Calculated properties

Within HSE06, tetragonal YNiAl2 (P4/mmm, tetragonal) is found to have a calculated VBM–CBM gap of 0.00 eV.
trigonal Na2TeO3 (P321, trigonal) was studied in HSE06, where its calculated VBM–CBM gap equals 4.30 eV.
orthorhombic YScInN3 (Imm2, orthorhombic) (-1% biaxial strain in the (001) plane) was studied in RS-DDH, where its calculated VBM–CBM gap equals 1.97 eV.
Within HSE06, monoclinic Li2AlRhO4 (P2/m, monoclinic) is found to have a calculated VBM–CBM gap of 3.64 eV.
Within HSE06, Mg2Sc4Pd3Zn3 (Imm2) is found to have a calculated VBM–CBM gap of 0.00 eV.
cubic ZrNiCuIn (F-43m, cubic) was studied in HSE06, where its calculated VBM–CBM gap equals 0.00 eV.
tetragonal Ti3O4 (I4/mmm, tetragonal) was studied in HISS, where its calculated VBM–CBM gap equals 0.00 eV.
A15 V3Ir was studied in r²SCAN, where its calculated VBM–CBM gap equals 0.00 eV. In the lab, it shows a band gap of 0 eV (A15, a metal, no gap).
kesterite Cu2ZnSnSe4 (I-4, tetragonal) (-2% biaxial strain in the (001) plane) was studied in HSE06, where its calculated VBM–CBM gap equals 0.76 eV. As measured, unstrained Cu2ZnSnSe4 (tetragonal (kesterite or stannite), I-4) has a band gap of 0.95 eV (300 K, spectroscopic ellipsometry).
monoclinic ordered Sn0.25Si0.375Ge0.375 (Pm, monoclinic) (+2% uniaxial strain along [001]) was studied in LDA, where its calculated VBM–CBM gap equals 0.00 eV.
Within r²SCAN, cubic RhPS (P2_13, cubic) is found to have a calculated VBM–CBM gap of 1.67 eV.
triclinic NaS (P-1, triclinic) was studied in HSE06, where its calculated VBM–CBM gap equals 2.78 eV.
Within HSE06+D3(BJ), trigonal VTaCSe2 (P3m1, trigonal) (+0.75% biaxial strain in the (11-20) plane) is found to have a calculated VBM–CBM gap of 0.00 eV.
Within SCAN+rVV10, monoclinic Sn3S2I2 (C2/m, monoclinic) is found to have a calculated VBM–CBM gap of 0.87 eV.
Within HISS, stannite Cu2CdSnSe4 (I-42m, tetragonal) is found to have a calculated VBM–CBM gap of 1.01 eV. Experimentally, it has a band gap of 0.96 eV.
cubic Be5Co (F-43m, cubic) was studied in HSE06, where its calculated VBM–CBM gap equals 0.00 eV.